First-principles data

[optB88-vdW] orthorhombic SrCaAsN (Cmcm, no. 63), at the lattice parameters of SrCaAuN: electronic DOS in a window of about ±0.2 eV centered on the Fermi energy = 0.398 states/eV per atom
[SevenNet-l3i5 (machine-learned potential)] trigonal TiNbNi2Zn2 (P-3m1, no. 164): bulk modulus B_0 = 159 GPa
[r2SCAN] MgSc2Fe (P4/mmm), +2% biaxial strain in the (001) plane, other dimensions held (remark: doubtful): Fermi velocity averaged over the Fermi surface = 3.359 10⁵ m/s
[GAM] tetragonal LiInGeS4 (I-4, no. 82) (remark: doubtful): orientationally averaged effective hole mass (harmonic average) = 1.375 m0
[mBEEF] baddeleyite-type TiO2, +3% axial strain along [010] at fixed cross-section: orientationally averaged effective hole mass (harmonic average) = 1.118 m0 [expt.: unstrained TiO2 (anatase, I41/amd): hole mass = 0.8 m_e (298 K)]
[r2SCAN] cubic V3Pd (Pm-3m, no. 221): atomic volume = 13.8 A^3/atom [expt.: V3Pd (Pm-3n): volume = 13.96 Å³/atom (diffraction)]
[HSE06] tetragonal Cu2CdO4 (I41/a, no. 88), +1.5% equibiaxial strain in (001) (remark: doubtful: two programs disagree under PBEsol): calculated E_gap = 1.75 eV
[LDA] tetragonal Mn2AgSnS4 (I-42m, no. 121): magnetic moment = 0.00 μ_B/atom
[HSE06] trigonal Ga4NP2As (P3m1, no. 156), ordered, space group P3m1, 10% unlike pairs (remark: doubtful: it includes the strain energy of another functional's geometry): total energy with respect to the P3m1 configuration with 20% unlike-atom pairs = -1.181 meV per atom
[r2SCAN+rVV10] LiNbO3-type MgTiO3 (R3c) (remark: doubtful): electron effective mass = 1.85 m0
[r2SCAN+rVV10] ZrSnS2Se2, nanosheet (remark: doubtful): VBM depth below vacuum = 6.44 eV
[r2SCAN] chalcopyrite CdGeAs2 (I-42d) (remark: doubtful: the gap is so narrow that the bands may be crossed or inverted): calculated E_gap = 0.11 eV [expt.: band gap = 0.53 eV]
[PET-OMAD-S (machine-learned potential)] monoclinic Cu2HgSnSTe3 (Cm, no. 8), +3% [010] uniaxial strain: strain energy E_s = 4.064 meV per atom, uniaxial stress (tension positive) = 1.568 GPa
[HSE06] BaPb2 (P-3m1) (remark: doubtful: it includes the strain energy of another functional's geometry): formation enthalpy = -0.57 eV atom⁻¹
[PBEsol] monoclinic Ga2Al4N3P3 (Cm, no. 8), +2% equibiaxial strain in (100) (remark: doubtful: the gap is so narrow that the bands may be inverted): orientationally averaged effective hole mass (harmonic average) = 0.491 m0
[PET-OMat-S (machine-learned potential)] tetragonal V3Re5 (P4/mmm, no. 123): formation enthalpy = -0.22 eV atom⁻¹
[PBEsol] trigonal Na2AlF6 (P-3m1, no. 164), external pressure of 15 GPa: unit-cell edge length a = 5.041 angstrom, c lattice constant = 3.795 angstrom, ρ = 3.717 g/cc, average nearest-neighbor distance = 1.885 angstrom, average distance from the Na site to its 12 nearest neighbors = 2.445 angstrom
[r2SCAN] orthorhombic BaSnHf2O6 (Pmm2, no. 25): formation enthalpy = -3.25 eV atom⁻¹
[HSE06] Cd3Be2Se4Te (R3m), +1% uniaxial strain along [0001]: atomic volume = 25.3 A^3/atom
[MACE-MPA-0 (machine-learned potential)] orthorhombic Co2Zn2GaSn (Amm2, no. 38) (remark: without LO-TO splitting): top zone-centre optical mode = 252 1/cm
[N12-SX] monoclinic Y4H11F (Cm, no. 8), at the lattice parameters of La4H11F (remark: doubtful: a control may not isolate what it is meant to, or may not be quite as described): calculated lowest direct band-gap energy E_dir = 2.321 eV
[HSE06] monoclinic ZnTlGaSe2Te2 (C2, no. 5): calculated lowest direct band-gap energy E_dir = 1.052 eV, orientationally averaged effective hole mass (harmonic average) = 0.220 m0
[LDA] tetragonal Ir3Co (I4/mmm, no. 139), -1% [001] uniaxial strain: electronic DOS in a window of about ±0.2 eV centered on the Fermi energy = 1.235 states/eV per atom, Fermi velocity averaged over the Fermi surface = 4.180 10⁵ m/s, largest local magnetic moment (spin contribution) = 0.000 μ_B
[PET-OMat-S (machine-learned potential)] CrRu2 (C2/m), +2.4% biaxial strain in the (001) plane, other dimensions held: strain energy E_s = 27.89 meV per atom, average in-plane normal stress (+ tensile, − compressive) = 13.75 GPa
[PBEsol] orthorhombic BaCaCd4As4 (Cmmm, no. 65): calculated E_gap = 0.00 eV
[HSE06] monoclinic Si2C3 (C2/m, no. 12), +1% [100] uniaxial strain: calculated lowest direct band-gap energy E_dir = 2.655 eV
[HSE06] TaIn2 (P6222): calculated E_gap = 0.00 eV
[r2SCAN] tetragonal MnCu4ZnAlGa (P4/mmm, no. 123) (remark: doubtful: it includes the strain energy of another functional's geometry): formation enthalpy = -0.14 eV atom⁻¹
[r2SCAN] tetragonal MgSn5O6 (P4mm, no. 99), (001) in-plane biaxial strain of +2%, no out-of-plane cell relaxation: electron effective mass = 0.39 m0
[AK13] orthorhombic FrTlMnF5 (Pmmm, no. 47): magnetic moment = 0.00 μ_B/atom
[GFN1-xTB (tight binding)] rhombohedral SnSi5 (R32, no. 155): bulk modulus B_0 = 82 GPa
[r2SCAN+rVV10] WTiMo2S8 (Imm2): atomic volume = 18.3 A^3/atom